formula & symmetry & method & result & expt. \\
\hline
orthorhombic BaDyCuTe$_{3}$ & Cmcm & Boltzmann equation in r2SCAN & off-diagonal share of κ$_{lat}$ at 300 K with the r2SCAN meta-GGA 10.01 %; lattice thermal conductivity anisotropy ratio κ$_{max}$/κ$_{min}$ at 300 K (BTE, r2SCAN) 2.48; lowest directional κ$_{L}$ at 300 K (r2SCAN, phonon BTE) 0.81 W/m·K; mean phonon Γ/ω (r2SCAN, 300 K) 2.9 %; κ$_{l}$,avg (300 K, phonon BTE, r2SCAN) 1.30 W/m·K & - \\
tetragonal Ag$_{2}$InAlSe$_{4}$ & I$\bar{4}$ & Boltzmann equation in r2SCAN & off-diagonal share of κ$_{lat}$ at 300 K with the r2SCAN meta-GGA 16.43 %; lattice thermal conductivity anisotropy ratio κ$_{max}$/κ$_{min}$ at 300 K (BTE, r2SCAN) 1.15; lowest directional κ$_{L}$ at 300 K (r2SCAN, phonon BTE) 0.59 W/m·K; mean phonon Γ/ω (r2SCAN, 300 K) 5.3 %; κ$_{l}$,avg (300 K, phonon BTE, r2SCAN) 0.65 W/m·K & - \\
Ca3(BO3)P & P63/mmc & Boltzmann equation in r2SCAN & off-diagonal share of κ$_{lat}$ at 300 K with the r2SCAN meta-GGA 9.90 %; lattice thermal conductivity anisotropy ratio κ$_{max}$/κ$_{min}$ at 300 K (BTE, r2SCAN) 1.15; lowest directional κ$_{L}$ at 300 K (r2SCAN, phonon BTE) 3.18 W/m·K; mean phonon Γ/ω (r2SCAN, 300 K) 2.5 %; κ$_{l}$,avg (300 K, phonon BTE, r2SCAN) 3.33 W/m·K & - \\
orthorhombic SrTiSi$_{2}$O$_{7}$ & Cmcm & Boltzmann equation in r2SCAN & off-diagonal share of κ$_{lat}$ at 300 K with the r2SCAN meta-GGA 13.3 %; lattice thermal conductivity anisotropy ratio κ$_{max}$/κ$_{min}$ at 300 K (BTE, r2SCAN) 2.48; lowest directional κ$_{L}$ at 300 K (r2SCAN, phonon BTE) 2.15 W/m·K; mean phonon Γ/ω (r2SCAN, 300 K) 2.5 %; κ$_{l}$,avg (300 K, phonon BTE, r2SCAN) 4.25 W/m·K & - \\
diopside (CaMgSi$_{2}$O$_{6}$) & - & Boltzmann equation in r2SCAN & off-diagonal share of κ$_{lat}$ at 300 K with the r2SCAN meta-GGA 7.13 %; lattice thermal conductivity anisotropy ratio κ$_{max}$/κ$_{min}$ at 300 K (BTE, r2SCAN) 1.76; lowest directional κ$_{L}$ at 300 K (r2SCAN, phonon BTE) 5.95 W/m·K; mean phonon Γ/ω (r2SCAN, 300 K) 1.2 %; κ$_{l}$,avg (300 K, phonon BTE, r2SCAN) 7.74 W/m·K & thermal conductivity = 4.95 W/(m K) (diopside, 298 K) \\
monoclinic Al$_{2}$Si$_{2}$O$_{7}$ & P2$_{1}$/c & Boltzmann equation in r2SCAN & off-diagonal share of κ$_{lat}$ at 300 K with the r2SCAN meta-GGA 2.73 %; lattice thermal conductivity anisotropy ratio κ$_{max}$/κ$_{min}$ at 300 K (BTE, r2SCAN) 1.26; lowest directional κ$_{L}$ at 300 K (r2SCAN, phonon BTE) 16.84 W/m·K; mean phonon Γ/ω (r2SCAN, 300 K) 1.0 %; κ$_{l}$,avg (300 K, phonon BTE, r2SCAN) 18.98 W/m·K & - \\
triclinic MgNb$_{4}$O$_{10}$ & P1 & Boltzmann equation in r2SCAN & off-diagonal share of κ$_{lat}$ at 300 K with the r2SCAN meta-GGA 6.61 %; lattice thermal conductivity anisotropy ratio κ$_{max}$/κ$_{min}$ at 300 K (BTE, r2SCAN) 1.45; lowest directional κ$_{L}$ at 300 K (r2SCAN, phonon BTE) 5.11 W/m·K; mean phonon Γ/ω (r2SCAN, 300 K) 1.7 %; κ$_{l}$,avg (300 K, phonon BTE, r2SCAN) 6.05 W/m·K & - \\
tetragonal Ag$_{2}$InGaS$_{4}$ & I$\bar{4}$2m & Boltzmann equation in r2SCAN & off-diagonal share of κ$_{lat}$ at 300 K with the r2SCAN meta-GGA 10.98 %; lattice thermal conductivity anisotropy ratio κ$_{max}$/κ$_{min}$ at 300 K (BTE, r2SCAN) 1.77; lowest directional κ$_{L}$ at 300 K (r2SCAN, phonon BTE) 0.77 W/m·K; mean phonon Γ/ω (r2SCAN, 300 K) 4.2 %; κ$_{l}$,avg (300 K, phonon BTE, r2SCAN) 1.17 W/m·K & - \\
orthorhombic Mg$_{2}$CdTeSe$_{2}$ & Cmc2$_{1}$ & Boltzmann equation in r2SCAN & off-diagonal share of κ$_{lat}$ at 300 K with the r2SCAN meta-GGA 1.77 %; lattice thermal conductivity anisotropy ratio κ$_{max}$/κ$_{min}$ at 300 K (BTE, r2SCAN) 1.32; lowest directional κ$_{L}$ at 300 K (r2SCAN, phonon BTE) 4.23 W/m·K; mean phonon Γ/ω (r2SCAN, 300 K) 1.1 %; κ$_{l}$,avg (300 K, phonon BTE, r2SCAN) 4.84 W/m·K & - \\
trigonal CaBi$_{2}$O$_{6}$ & P$\bar{3}$1m & Boltzmann equation in r2SCAN & off-diagonal share of κ$_{lat}$ at 300 K with the r2SCAN meta-GGA 3.04 %; lattice thermal conductivity anisotropy ratio κ$_{max}$/κ$_{min}$ at 300 K (BTE, r2SCAN) 2.21; lowest directional κ$_{L}$ at 300 K (r2SCAN, phonon BTE) 3.73 W/m·K; mean phonon Γ/ω (r2SCAN, 300 K) 1.5 %; κ$_{l}$,avg (300 K, phonon BTE, r2SCAN) 6.72 W/m·K & - \\
monoclinic Y$_{4}$C$_{7}$ & P2$_{1}$/c & Boltzmann equation in r2SCAN & off-diagonal share of κ$_{lat}$ at 300 K with the r2SCAN meta-GGA 6.48 %; mean phonon Γ/ω (r2SCAN, 300 K) 1.5 % & - \\
orthorhombic Cu$_{2}$ZnSiTeS$_{3}$ & Pmn2$_{1}$ & Boltzmann equation in r2SCAN & off-diagonal share of κ$_{lat}$ at 300 K with the r2SCAN meta-GGA 1.86 %; lattice thermal conductivity anisotropy ratio κ$_{max}$/κ$_{min}$ at 300 K (BTE, r2SCAN) 1.35; lowest directional κ$_{L}$ at 300 K (r2SCAN, phonon BTE) 5.12 W/m·K; mean phonon Γ/ω (r2SCAN, 300 K) 2.9 %; κ$_{l}$,avg (300 K, phonon BTE, r2SCAN) 5.82 W/m·K & - \\
rhombohedral Cu$_{2}$TcBr$_{6}$ & R$\bar{3}$ & Boltzmann equation in r2SCAN+rVV10 & off-diagonal share of κ$_{lat}$ at 300 K with the r2SCAN meta-GGA 12.23 %; mean phonon Γ/ω (r2SCAN, 300 K) 4.7 % & - \\
Ga5As3Te3 & Pmm2 & Boltzmann equation in r2SCAN & off-diagonal share of κ$_{lat}$ at 300 K with the r2SCAN meta-GGA 0.96 %; mean phonon Γ/ω (r2SCAN, 300 K) 0.7 % & - \\
hexagonal WSi2 & P6222 & Boltzmann equation in r2SCAN & off-diagonal share of κ$_{lat}$ at 300 K with the r2SCAN meta-GGA 1.54 %; lattice thermal conductivity anisotropy ratio κ$_{max}$/κ$_{min}$ at 300 K (BTE, r2SCAN) 1.42; lowest directional κ$_{L}$ at 300 K (r2SCAN, phonon BTE) 12.61 W/m·K; mean phonon Γ/ω (r2SCAN, 300 K) 0.7 %; κ$_{l}$,avg (300 K, phonon BTE, r2SCAN) 14.37 W/m·K & WSi2 (I4/mmm): thermal conductivity = 47.7 W/(m K) (293 K) \\
cubic Sr$_{6}$ZrO$_{8}$ & Fm$\bar{3}$m & Boltzmann equation in r2SCAN & off-diagonal share of κ$_{lat}$ at 300 K with the r2SCAN meta-GGA 7.70 %; lattice thermal conductivity anisotropy ratio κ$_{max}$/κ$_{min}$ at 300 K (BTE, r2SCAN) 1.00; lowest directional κ$_{L}$ at 300 K (r2SCAN, phonon BTE) 4.79 W/m·K; mean phonon Γ/ω (r2SCAN, 300 K) 2.9 %; κ$_{l}$,avg (300 K, phonon BTE, r2SCAN) 4.79 W/m·K & - \\
calcite-type ZnCO$_{3}$ & - & Boltzmann equation in r2SCAN & off-diagonal share of κ$_{lat}$ at 300 K with the r2SCAN meta-GGA 6.62 %; lattice thermal conductivity anisotropy ratio κ$_{max}$/κ$_{min}$ at 300 K (BTE, r2SCAN) 1.06; lowest directional κ$_{L}$ at 300 K (r2SCAN, phonon BTE) 5.16 W/m·K; mean phonon Γ/ω (r2SCAN, 300 K) 2.3 %; κ$_{l}$,avg (300 K, phonon BTE, r2SCAN) 5.27 W/m·K & thermal conductivity = 3.31 W/(m K) (polycrystal, 99% dense, 308 K, measured on a machined disk) \\
Cu2ZnGeTe3S & Cm & Boltzmann equation in r2SCAN & off-diagonal share of κ$_{lat}$ at 300 K with the r2SCAN meta-GGA 1.05 %; mean phonon Γ/ω (r2SCAN, 300 K) 1.5 % & - \\
triclinic Y$_{2}$CuGe$_{4}$O$_{12}$ & P$\bar{1}$ & Boltzmann equation in r2SCAN & off-diagonal share of κ$_{lat}$ at 300 K with the r2SCAN meta-GGA 11.17 %; mean phonon Γ/ω (r2SCAN, 300 K) 2.1 % & - \\
orthorhombic Sr$_{2}$SiO$_{4}$ & Imma & Boltzmann equation in r2SCAN & off-diagonal share of κ$_{lat}$ at 300 K with the r2SCAN meta-GGA 21.17 %; lattice thermal conductivity anisotropy ratio κ$_{max}$/κ$_{min}$ at 300 K (BTE, r2SCAN) 1.67; lowest directional κ$_{L}$ at 300 K (r2SCAN, phonon BTE) 1.75 W/m·K; mean phonon Γ/ω (r2SCAN, 300 K) 3.9 %; κ$_{l}$,avg (300 K, phonon BTE, r2SCAN) 2.27 W/m·K & - \\
Er7IrI12 & R-3, rhombohedral & Boltzmann equation in r2SCAN & off-diagonal share of κ$_{lat}$ at 300 K with the r2SCAN meta-GGA 12.94 %; lattice thermal conductivity anisotropy ratio κ$_{max}$/κ$_{min}$ at 300 K (BTE, r2SCAN) 1.20; lowest directional κ$_{L}$ at 300 K (r2SCAN, phonon BTE) 0.54 W/m·K; mean phonon Γ/ω (r2SCAN, 300 K) 2.4 %; κ$_{l}$,avg (300 K, phonon BTE, r2SCAN) 0.58 W/m·K & - \\
monoclinic AgCdGaTe$_{3}$ & Cm & Boltzmann equation in r2SCAN & off-diagonal share of κ$_{lat}$ at 300 K with the r2SCAN meta-GGA 3.45 %; lattice thermal conductivity anisotropy ratio κ$_{max}$/κ$_{min}$ at 300 K (BTE, r2SCAN) 1.27; lowest directional κ$_{L}$ at 300 K (r2SCAN, phonon BTE) 1.74 W/m·K; mean phonon Γ/ω (r2SCAN, 300 K) 3.3 %; κ$_{l}$,avg (300 K, phonon BTE, r2SCAN) 1.92 W/m·K & - \\
double perovskite Sr$_{2}$ScSbO$_{6}$ & P2$_{1}$/c & Boltzmann equation in r2SCAN & off-diagonal share of κ$_{lat}$ at 300 K with the r2SCAN meta-GGA 15 %; lattice thermal conductivity anisotropy ratio κ$_{max}$/κ$_{min}$ at 300 K (BTE, r2SCAN) 1.20; lowest directional κ$_{L}$ at 300 K (r2SCAN, phonon BTE) 3.16 W/m·K; mean phonon Γ/ω (r2SCAN, 300 K) 2.5 %; κ$_{l}$,avg (300 K, phonon BTE, r2SCAN) 3.41 W/m·K & - \\
hexagonal Ba$_{3}$Rh(CN)$_{3}$ & P6$_{3}$/m & Boltzmann equation in r2SCAN & off-diagonal share of κ$_{lat}$ at 300 K with the r2SCAN meta-GGA 10.48 %; lattice thermal conductivity anisotropy ratio κ$_{max}$/κ$_{min}$ at 300 K (BTE, r2SCAN) 1.75; lowest directional κ$_{L}$ at 300 K (r2SCAN, phonon BTE) 1.48 W/m·K; mean phonon Γ/ω (r2SCAN, 300 K) 5.3 %; κ$_{l}$,avg (300 K, phonon BTE, r2SCAN) 1.85 W/m·K & - \\